DFT results

Mo$_3$CrN$_4$ (C2/m) (at 5 GPa) was studied in HSEsol, where its largest spin moment on one atom equals 2.198 μB.
Within DFT-PBE, TiNbRu2 (Fm-3m) (at 15 GPa) (remark: doubtful) is found to have a density of states within about 0.2 eV of the Fermi level of 0.791 states/eV per atom.
Within DFT-PBE, TaSbO$_5$ (Cmmm) (at 20 GPa) is found to have a longest distance from Ta to its first shell of neighbours of 1.888 Å and a change in volume of -15.80 %.
Within SevenNet-0 (machine-learned potential), CdZnSnO$_4$ (Pmma) is found to have a volume of 13.4 Å³ per atom.
Within DFT-r2SCAN, tetragonal BaTiO$_3$ is found to have a formation energy of -3.45 eV per atom. Measurements on it find a formation enthalpy of -394.8 kcal/mol.
Within DFT-PBEsol, TiVO$_4$ (I$\bar{4}$m2) (started as Imm2) is found to have a volume of 10.9 Å³ per atom.
CdSn5O6 (Pm) (at 2.5 GPa) was studied in r2SCAN+D3(BJ), where its volume equals 15.7 Å³ per atom.
Within DFT-PBE, K$_6$O$_2$BrI (P4/mmm) is found to have a volume of 30.3 Å³ per atom.
Fe3Co3S8 (R-3m) (-1.5% biaxial strain in the (0001) plane) was studied in DFT-PBE, where its magnetic moment equals 0.24 μB per atom.
Within DFT-PBE, Co4AlSiO8 (F-43m) (-1.2% uniaxial strain along [111]) is found to have a density of states within about 0.4 eV of the Fermi level of 0.588 states/eV per atom, a spin polarisation near the Fermi level of -87.79 %, a largest spin moment on one atom of 2.613 μB, an energy relative to the unstrained cell of 0.818 meV/atom and a uniaxial stress, positive in tension of -2.377 GPa.
Within SCAN, a freestanding sheet of AuCl (-0.5% biaxial strain in its plane) (remark: doubtful) is found to have a hole mass (harmonic mean over directions) of 0.338 m_e.
NiAl (P2$_1$3) was studied in DFT-r2SCAN, where its formation energy equals -0.64 eV per atom. In the lab, NiAl (B2, Pm-3m) shows a formation enthalpy of -120 kJ/mol, or -0.61 eV/atom.
Within rev-vdW-DF2, Ga$_4$Sb$_3$Bi (P$\bar{4}$m2) (on the lattice of Ga4As3Bi) is found to have a computed smallest direct gap of 0.400 eV.
KLuS$_2$ (R$\bar{3}$m) was studied in rSCAN, where its hole mass (harmonic mean over directions) equals 0.526 m_e.
Within DFT-PBE, La$_2$Y$_3$LuO$_9$ (Cm) is found to have an electron effective mass of 1.15 electron masses.
Within DFT-PBE, GaAl$_2$PAs$_2$ (P3m1) (-0.75% uniaxial strain along [0001]) is found to have a computed band gap of 1.28 eV.
ZrTiSe4 (P-4m2) was studied in DFT-PBEsol, where its volume equals 21.9 Å³ per atom. In experiments on ZrTiSe4 (P2/m), the volume is 23.13 Å³/atom (diffraction).
black As (at 0.5 GPa) was studied in DFT (LDA), where its density of states within about 0.2 eV of the Fermi level equals 0.102 states/eV per atom.
Within DFT-r2SCAN, AlNbO4 (P21) is found to have a computed band gap of 3.00 eV.
alpha-cristobalite SiO$_2$ (+2% uniaxial strain along [110], other dimensions held) was studied in DFT-PBEsol, where its computed band gap equals 5.51 eV. Measurements on unstrained SiO2 (α-quartz, P3121) find a band gap of 8.9 eV.
Within DFT-PBE, fcc Rh is found to have an elastic constant C44 of 187.9 GPa, a Poisson's ratio (Hill average) of 0.249, a longitudinal speed of sound in a polycrystal of 6.222 km/s, a transverse speed of sound in a polycrystal of 3.594 km/s and an elastic Debye temperature of 491.0 K. In experiments on Rh (Fm-3m), the C44 is 184.1 GPa (single crystal, 300 K), the Poisson's ratio is 0.26 (fcc, 293 K), the longitudinal speed of sound is 6190 m/s (fcc, 293 K), the transverse speed of sound is 3470 m/s and the Debye temperature is 512 K (compiled low-temperature limit).
Within DFT-PBEsol, GeScSbSe$_4$ (I$\bar{4}$m2) is found to have a formation energy of -0.67 eV per atom.
InGa$_2$AlO$_6$ (R3) (-1% biaxial strain in the (0001) plane) was studied in WC (remark: doubtful), where its hole mass (harmonic mean over directions) equals 1.447 m_e.
antiperovskite Fe$_3$PdN was studied in PET-OMat-S (machine-learned potential), where its shear modulus (Hill average) equals 39.21 GPa, its Young's modulus (Hill average) equals 109.1 GPa, its elastic constant C11 equals 249.4 GPa, its elastic constant C12 equals 125.8 GPa, its elastic constant C44 equals 28.67 GPa and its Poisson's ratio (Hill average) equals 0.391.
Within DFT-PBEsol, Sr$_2$ZrTiO$_6$ (Pmm2) (at 6 GPa) (remark: doubtful) is found to have a hole mass (harmonic mean over directions) of 1.349 m_e.
Within DFT-PBE, orthorhombic perovskite KNbO$_3$ (+1% uniaxial strain along [100]) is found to have a computed smallest direct gap of 2.942 eV.
Within revPBE, W$_3$Ru (Pm$\bar{3}$n) is found to have a volume of 15.9 Å³ per atom.
Within DFT-r2SCAN, Cu3Se2 (P-421m) (+1% biaxial strain in the (001) plane) is found to have a density of states within about 0.2 eV of the Fermi level of 0.844 states/eV per atom, an energy relative to the unstrained cell of 0.931 meV/atom and a mean in-plane stress, positive in tension of 0.795 GPa.
Within DFT-r2SCAN, a freestanding sheet of CaH$_2$O$_2$ (+3% biaxial strain in its plane) is found to have an energy relative to the unstrained cell of 6.996 meV/atom and a mean in-plane stress, positive in tension of 1.813 N/m.
Within WC, MgGeN$_2$ (P3m1) (at 8 GPa) is found to have a volume of 11.4 Å³ per atom.
A freestanding sheet of WMoO$_6$ (+1.5% uniaxial strain along a shortest lattice vector) was studied in DFT-HSE06 (remark: doubtful), where its electron affinity equals 6.87 eV.
Within MACE-MPA-0 (machine-learned potential), Nb$_2$MoN$_3$ (P$\bar{6}$m2) is found to have a volume of 10.7 Å³ per atom.